Calculated properties

r2SCAN+rVV10 predicts that CsBr₂F (space group P2₁/m) has a magnetic moment of 0.00 μB per atom. DFT-HSE06 predicts that RbCuHgS₂ (space group I4̄m2) has a computed band gap of 1.58 eV. r2SCAN+rVV10 gives BiRhSe (space group P2₁3) a formation energy of -0.50 eV per atom. r2SCAN+rVV10 predicts that KAuBr₄ (space group P2₁/c) has a formation energy of -0.83 eV per atom. DFT-r2SCAN predicts that Li2BaSrH6 (space group Fm-3m) has a density of 3.42 g/cm³, an energy above competing phases of 8 meV/atom and a cohesive energy of 2.71 eV/atom. DFT-PBE gives CrSbTe (space group P2₁3) a formation energy of -0.06 eV per atom. Experimentally, MnO (manganosite, cubic, Fm-3m) has a density of 5.37 g/cm³. r2SCAN+U gives MnO (manganese(II) oxide) (space group Pbca) a density of 4.23 g/cm³ and an energy above competing phases of 38 meV/atom. In experiments on Cr2O3 (trigonal, R-3c), the formation enthalpy is -1141 kJ/mol. r2SCAN+U gives Cr₂O₃ (chromia) (space group P2₁/c) a formation energy of -2.21 eV per atom. DFT-r2SCAN gives Ti₂NiB₂ (space group Immm) a volume of 10.4 Å³ per atom. DFT-HSE06 predicts that Rb2Li14Pb3O14 (space group Immm) has a computed band gap of 3.43 eV. r2SCAN+rVV10 predicts that NaTlCa₂S₄ (space group Cmmm) has a volume of 22.4 Å³ per atom. Experimentally, Pt3Bi2S2 (I213) has a volume of 21.25 Å³/atom (diffraction). DFT-PBE gives Pt₃Bi₂S₂ (space group I2₁3) a volume of 22.5 Å³ per atom.